Q: What does PBE+D3(BJ) give for BeZnSeTe (P3m1) ((0001) biaxial strain, ε = +1.5%)?
A: The V/N is 23 Å^3/atom.

Task: estimate the DFT-PBE result for W6PdZn (P4/mmm).
Answer: V/N 16 Å^3/atom

Task: estimate the DFT-PBE result for Pb₄C₃Ge (P4̄3m) ([110] axis strained uniaxially by -1.5%).
Answer: V/N 22 Å^3/atom

Task: estimate the PET-MAD-S 1.6 (machine-learned potential) result for KLiPbN2 (P-4m2).
Answer: V/N 19 Å^3/atom

Task: estimate the GFN1-xTB (tight binding) result for wurtzite InAs (P6₃mc) ((0001) biaxial strain, ε = -1%).
Answer: V/N 28 Å^3/atom
In the lab, unstrained InAs (F-43m) shows a volume of 27.79 Å³/atom (diffraction).

Q: What does PBE+D3(BJ) give for CdSnO₂ (P4mm)?
A: The V/N is 17 Å^3/atom.

Q: What does MS2 give for Na3LiBr4 (P-43m)?
A: The V/N is 32 Å^3/atom.

Task: estimate the EAM (force field) result for A15 Ta₃Au (Pm3̄n) ((110) biaxial strain, ε = +3%).
Answer: V/N 19 Å^3/atom
Experimentally, unstrained Ta3Au (Pm-3n) has a volume of 17.78 Å³/atom (diffraction).

Q: What does rev-vdW-DF2 give for NbWSe₄ (P6̄m2)?
A: The V/N is 21 Å^3/atom.

Q: What does RPBE give for BAlN₂ (P4̄m2)?
A: The V/N is 8 Å^3/atom.

Task: estimate the DFT-PBEsol result for Fe₃CoPtNi (P4mm).
Answer: V/N 12 Å^3/atom

Task: estimate the EAM (force field) result for PdNi₆Al (P4/mmm) ((001) biaxial strain, ε = +0.8%).
Answer: V/N 12 Å^3/atom

Q: What does DFT-PBE give for Sc₂InAlO₆ (R3)?
A: The V/N is 11 Å^3/atom.

Q: What does PET-OMat-S (machine-learned potential) give for Y4Sb2Te3 (P-43m) (at 8 GPa)?
A: The V/N is 34 Å^3/atom.

Q: What does MACE-MPA-0 (machine-learned potential) give for MoCrSi2 (P21) (-1.6% biaxial strain in the (001) plane)?
A: The V/N is 14 Å^3/atom.

Task: estimate the DFT-PBEsol result for Cs₂RbAgF₆ (Fm3̄m).
Answer: V/N 20 Å^3/atom